| crystal | symmetry | system | functional | result | experiment |
|---|---|---|---|---|---|
| BiSBr | Pnma | - | HSE06+D3 | ΔE$_f$ -0.62 eV per atom | formation enthalpy = -0.581 eV per atom (give or take 0.02, at 298 K, from decomposition pressures) |
| Cs4Cu2Cd5Se8 | I222 | - | r²SCAN+rVV10 | ΔE$_f$ -0.92 eV per atom | - |
| F$_2$Mn | Fd-3m | - | r²SCAN+U | crystal density 1.58 g/cm3; decomposition energy (negative if stable) 234 meV/atom | F2Mn (tetragonal, P42/mnm): density = 3980 kg/m³ (298 K) |
| Au$_2$K$_3$Pt$_4$ | Imma | - | DFT (r2SCAN) | ΔE$_f$ -0.31 eV per atom | - |
| F$_7$HfTb | P2$_1$/m | - | DFT-PBE | mean atomic volume 16.1 Å^3/atom | - |
| ScBeGe | P63/mmc | - | DFT (r2SCAN) | ΔE$_f$ -0.65 eV per atom | - |
| AuCd | P2$_1$3 | - | DFT (r2SCAN) | mean atomic volume 19.3 Å^3/atom | AuCd (Pm-3m): volume = 18.30 Å³/atom (diffraction) |
| K$_2$NiO$_3$ | C2/c | - | DFT (r2SCAN) | site magnetic moment (max.) 1.10 μB; μ$_{0M}$ 0.00 T; magnetic energy difference ΔE = E$_{other}$ − E$_{FM}$ (lowest-energy other order) -27 meV per magnetic atom | - |
| Ce$_3$N$_6$Ti$_2$ | I4/mmm | - | DFT (r2SCAN) | site magnetic moment (max.) 0.80 μB; μ$_{0M}$ 0.00 T; magnetic energy difference ΔE = E$_{other}$ − E$_{FM}$ (lowest-energy other order) -8 meV per magnetic atom | - |
| Ba$_2$BiMnO$_6$ | Fm-3m | - | DFT (r2SCAN) | site magnetic moment (max.) 2.79 μB; μ$_{0M}$ 0.00 T; absolute value of the spin polarization at E$_F$ 0.0 %; magnetic energy difference ΔE = E$_{other}$ − E$_{FM}$ (lowest-energy other order) -30 meV per magnetic atom | - |
| Cs$_2$FeO$_5$P | P2$_1$/m | - | r²SCAN+U | crystal density 4.09 g/cm3; decomposition energy (negative if stable) -1 meV/atom | - |
| O$_6$Os$_2$Zn | P4$_2$/mnm | spin-restricted | DFT (r2SCAN) | crystal density 9.35 g/cm3; cohesive energy per atom 5.08 eV per atom; electronic DOS g(E$_F$) 0.303 per eV per atom | - |
| LiLa2Zn2 | P4/mbm | - | DFT (r2SCAN) | mean atomic volume 25.9 Å^3/atom | - |
| Al$_3$CaNiSi | Cmcm | - | DFT-PBE | crystal density 3.35 g/cm3; decomposition energy (negative if stable) 57 meV/atom; cohesive energy per atom 3.98 eV per atom; electronic DOS g(E$_F$) 0.25 per eV per atom | - |
| CaO$_6$SrTc$_2$ | Pmn2$_1$ | - | DFT (r2SCAN) | magnetic moment per atom 0.00 μB/atom | - |
| C$_6$MgN$_6$Na$_4$S$_6$ | P-31c | - | hybrid DFT (HSE06) | theoretical E$_g$ 5.41 eV | - |
| KMo2F6 | I4/mmm | - | r²SCAN+U | ΔE$_f$ -2.56 eV per atom | - |
| TcO(SO$_4$)·H$_2$O | P-1 | - | DFT (r2SCAN) | site magnetic moment (max.) 1.47 μB; magnetic energy difference ΔE = E$_{other}$ − E$_{FM}$ (lowest-energy other order) -176.8 meV per magnetic atom | - |
| Co$_3$FeK$_4$O$_8$ | P1 | - | r²SCAN+U | site magnetic moment (max.) 3.64 μB; μ$_{0M}$ 0.05 T; magnetic energy difference ΔE = E$_{other}$ − E$_{FM}$ (lowest-energy other order) -283 meV per magnetic atom | - |
| PdRb$_2$S$_6$ | C2/m | - | hybrid DFT (HSE06) | theoretical E$_g$ 1.95 eV | - |
| AlSbSrTe$_4$ | C2/m | - | DFT (r2SCAN) | magnetic moment per atom 0.00 μB/atom | - |
| α-GeS | - | - | DFT-PBE | magnetic moment per atom 0.00 μB/atom | - |
| Rb2CuAuCl6 | I4/mmm | - | DFT (r2SCAN) | electronic contribution to the dielectric constant from r2SCAN 17.24 | - |
| LiRe$_3$Sc$_2$ | P6$_3$/mmc | - | DFT (r2SCAN) | crystal density 10.82 g/cm3; decomposition energy (negative if stable) 131 meV/atom; cohesive energy per atom 5.53 eV per atom; electronic DOS g(E$_F$) 0.54 per eV per atom | - |